MgMoO4·H2O (P-1): theory against experiment

Volume
- calculated, MACE-MPA-0+D3(BJ) (machine-learned potential): 12.14 Å³/atom
- calculated, r2SCAN: 11.77 Å³/atom
- calculated, PBE: 12.23 Å³/atom
- calculated, PBEsol: 11.7 Å³/atom
- calculated, MACE-MPA-0 (machine-learned potential): 12.6 Å³/atom
- calculated, PET-OMAD-S (machine-learned potential): 11.75 Å³/atom
- experiment: 11.79 Å³/atom (diffraction)